Simulation summary

crystal & symmetry & functional & calculated VBM–CBM gap [eV] & measured \\
\hline
Heusler Ru$_{2}$TiAl & - & r²SCAN & 0.00 & - \\
thallium strontium vanadium oxide Tl$_{4}$SrV$_{2}$O$_{8}$ & I4$_{1}$/a, no. 88 & an optimally tuned hybrid with spin-orbit coupling & 3.87 & - \\
Pb$_{5}$Bi$_{2}$O$_{4}$F$_{8}$ & P-1, no. 2 & DD-r2SCANH with spin-orbit coupling & 4.45 & - \\
bismuth cadmium technetium oxide Bi$_{2}$CdTcO$_{6}$ & R3, no. 146 & HSE & 2.44 & - \\
Li7Cu2Au2Si4 & P-42m & r²SCAN & 0.00 & - \\
strontium tungsten oxide Sr$_{3}$W$_{2}$O$_{9}$ & R-3c, no. 167 & r²SCAN & 3.86 & - \\
HfSe$_{2}$I$_{2}$ & C2/m, no. 12 & HSE & 2.06 & - \\
LiCaSb & F-43m & DD-RSH-CAM with spin-orbit coupling & 2.29 & - \\
platinum gallium aluminum silicide Pt$_{3}$Ga$_{2}$Al$_{3}$Si & Imm2, no. 44 & r²SCAN & 0.00 & - \\
RbIO$_{3}$ & R3m, no. 160 & G0W0 with spin-orbit coupling & 4.89 & optical gap = 4.0 eV (at an unstated temperature) \\
Mg2Pd6B & Fm-3m & r²SCAN & 0.00 & - \\
BiAlTeO$_{6}$ & P6$_{3}$22, no. 182 & HSE & 4.17 & - \\
palladium iridium oxide PdIrO$_{4}$ & P2/m, no. 10 & r²SCAN & 0.00 & - \\
GeBrF$_{3}$ & I4mm, no. 107 & HSE & 2.79 & - \\
NaSbSe$_{2}$ & R-3m, no. 166 & G0W0 with spin-orbit coupling & 1.20 & NaSbSe2 (Fm-3m): band gap = 1.3 eV (298 K, approximate) \\
thallium tin telluride Tl$_{2}$Sn$_{2}$Te$_{3}$ & R-3m, no. 166 & optB86b-vdW & 0.11 & - \\
Na$_{2}$AsS$_{2}$Cl & Pc, no. 7 & HSE & 2.17 & - \\
SrHgCd intermetallic & P6$_{3}$/mmc, no. 194 & r²SCAN & 0.00 & - \\
barium zinc fluoride Ba$_{2}$ZnF$_{6}$ & Fm-3m, no. 225 & DD-RSH-CAM with spin-orbit coupling & 11.19 & - \\
Ag$_{3}$PO$_{4}$ & Pmn2$_{1}$, no. 31 & r2SCAN+rVV10 & 0.69 & - \\
potassium oxide K$_{2}$O & P-62m, no. 189 & DD-r2SCANH & 5.19 & - \\
NbO(PO$_{4}$) & P4mm, no. 99 & r²SCAN & 3.60 & - \\
Ca$_{2}$H$_{3}$Br & P-3m1, no. 164 & HSE & 2.56 & - \\
Pb$_{2}$SnBrF$_{5}$ & Cm, no. 8 & HSE & 3.70 & - \\